First-principles data

Y10Sn3Te3 [P-62m] | r2SCAN meta-GGA | V/N: 27.9 Å3/atom
Ti5CoSb2 [I4/mcm] | r2SCAN meta-GGA | V/N: 17.3 Å3/atom
tetragonal Ta3MoN2 [P4mm] | r2SCAN meta-GGA | V/N: 12.7 Å3/atom
monoclinic MnB2O4 [P21/c] | r²SCAN+U | V/N: 8.3 Å3/atom
Bi7NbSb24S48 [Cm] | r²SCAN+rVV10 | V/N: 24.7 Å3/atom
6H-perovskite NaBa3Ir2O9 | r2SCAN meta-GGA | V/N: 14.5 Å3/atom [measured: volume 14.50 Å³/atom (diffraction)]
orthorhombic Nb6GaC4 [Cmcm] | r2SCAN meta-GGA | V/N: 13.0 Å3/atom
rhombohedral Mg8NiAl15O32 [R-3m] | r2SCAN meta-GGA | V/N: 9.5 Å3/atom
A15 Ti3Pd | r2SCAN meta-GGA | V/N: 16.1 Å3/atom
cubic NbCu4Sn [F-43m], spin-unpolarized | r2SCAN meta-GGA | V/N: 14.1 Å3/atom
trigonal Ag8ZnAl7O16 [P-3m1] | r²SCANh | V/N: 11.1 Å3/atom
cubic Cs2Sr2(CO3)3 [I213] | r²SCAN+rVV10 | V/N: 15.5 Å3/atom
monoclinic Mg2Pd2Si [C2/c] | r2SCAN meta-GGA | V/N: 16.7 Å3/atom
orthorhombic BaSn [Cmcm] | r2SCAN meta-GGA | V/N: 40.0 Å3/atom [measured: volume 38.53 Å³/atom (diffraction)]
rhombohedral Li3NiGa [R3m] | r2SCAN meta-GGA | V/N: 13.6 Å3/atom
tetragonal Lu4HfN5 [I4/mmm] | r2SCAN meta-GGA | V/N: 12.8 Å3/atom
orthorhombic Zr2Zn3Al [Pmm2] | r2SCAN meta-GGA | V/N: 17.2 Å3/atom
monoclinic NaLaMgWO6 [C2/m] | r2SCAN meta-GGA | V/N: 12.0 Å3/atom [measured: volume 12.05 Å³/atom (diffraction)]
tetragonal CsCaCo4P4 [P4/mmm] | r2SCAN meta-GGA | V/N: 17.6 Å3/atom
orthorhombic Ti4ZnGa3 [Fmmm] | r2SCAN meta-GGA | V/N: 15.4 Å3/atom
trigonal Li2TeCl6 [P-31m] | r²SCAN+rVV10 | V/N: 22.0 Å3/atom
CuZn3InS5 [P1] | HSE06 hybrid DFT | V/N: 20.6 Å3/atom
hexagonal Ba3Zn5 [P63/mmc] | r²SCAN+rVV10 | V/N: 27.0 Å3/atom
tetragonal NbNi4As2 [P42/mnm] | r2SCAN meta-GGA | V/N: 12.7 Å3/atom